DFT results

formula & space group & case & functional & bulk modulus B0 [GPa] & expt. \\
\hline
CsCl-type LaCd & Pm-3m & - & r²SCAN & 47 & - \\
NaAs & P212121 & - & r²SCAN+rVV10 & 27 & - \\
LiAgIn2Po4 & Pc & - & r²SCAN+rVV10 & 29 & - \\
cubic VN & - & no spin & r²SCAN & 339 & VN (Fm-3m): bulk modulus 268 GPa (single crystal, film, Voigt-Reuss-Hill average of measured single-crystal elastic constants) \\